Calculated properties

crystal; space group; system; experiment; functional; result
EuCo9P4; I4/mcm; -; -; PBE+U; volume 12.0 Å³ per atom
WO3; P4/nmm; -; -; PET-MAD-S 1.6 (machine-learned potential); ΔE relative to Pm-3m -34.17 meV per atom
Cu2Ag2PI; P4mm; -; -; r²SCAN; volume 21.6 Å³ per atom
WCa3O6; R-3; at a pressure of 16 GPa; WCa3O6 (P21/c) at ambient pressure: volume = 12.91 Å³/atom (diffraction); SevenNet-l3i5 (machine-learned potential); volume 12.8 Å³ per atom
AlIn2As2Sb; P3m1; -; -; GGA-PBEsol; ΔEf -0.17 eV per atom
In3NPAs; P3m1; -; -; GGA-PBEsol; ΔEf 0.03 eV per atom
Si7Ge; P-43m; -; -; r²SCAN; K0 94 GPa
Cd2EuSb2; P-3m1; at a pressure of 6 GPa; -; SevenNet-0 (machine-learned potential); volume 26.8 Å³ per atom